DFT results

PBE gives Ga₆P₂As₃Sb (#8) (remark: doubtful: the gap is so narrow that the bands may be inverted) an electron band mass of 0.05 m_e. PBE predicts that Al₄N₃F₃ (#5) (under biaxial strain of +1% in the (001) plane) has an electron band mass of 0.34 m_e. PBEsol predicts that ordered Ge₀.₅Si₂.₅N₄ (#82) (under biaxial strain of +3% in the (100) plane) has an electron band mass of 0.68 m_e. LDA gives 8H-zinc(II) sulfide (under biaxial strain of -1.6% in the (0001) plane) an electron band mass of 0.17 m_e. When unstrained ZnS (F-43m) is measured, the electron mass is 0.2 m_e (infrared cyclotron resonance in pulsed fields). PBEsol gives AlBaGeH (#156) an electron band mass of 0.25 m_e. PBEsol predicts that ZrO₂ (zirconium oxide) (#60) (+4.5% [100]/[001] shear strain) (remark: doubtful) has an electron band mass of 1.24 m_e. PBEsol gives In₂YN₃ (#71) an electron band mass of 0.09 m_e. LDA predicts that PbTi2SnO6 (P4/mmm) (remark: doubtful) has an electron band mass of 0.65 m_e.